sodium lutetium sulfide (NaLuS2) (No. 166) / r²SCAN / volume: 21.6 Å^3/atom; vs experiment: volume 21.69 Å³/atom (300 K, diffraction)
ferroelectric LN / AM05 / incompressibility: 106 GPa; vs experiment: bulk modulus 114.9 GPa (trigonal, single crystal, 293 K, Hill average of single-crystal constants, adiabatic, resonance)
pyrite iron disulphide / HSEsol (remark: of the electrons alone, at long wavelengths) / refr. index: 3.19 / birefringence δ: 0.000; vs experiment: refractive index 2.5 (pyrite type, at 496 nm)
BaMn2Sb2 (No. 139) / B3LYP (remark: in its own antiferromagnetic order) / total magnetic moment per atom: 0.00 μB per atom